DFT results

Q: What does B3LYP give for MgTe₂O₅ (Pbcn, #60)?
A: The volume per atom is 15.2 Å3/atom.
As measured, it has a volume of 14.44 Å³/atom (295 K, diffraction).

Q: What does vdW-DF-cx give for InTiPd₂ (Fm3̄m, #225)?
A: The enthalpy of formation is -0.60 eV per atom.

Task: estimate the BLYP result for SnTl₂S₃ (C2/m, #12).
Answer: enthalpy of formation -0.43 eV per atom

Q: What does r2SCAN, corrected for spin-orbit coupling give for LiYbW2O8 (P2/c)?
A: The enthalpy of formation is -2.65 eV per atom.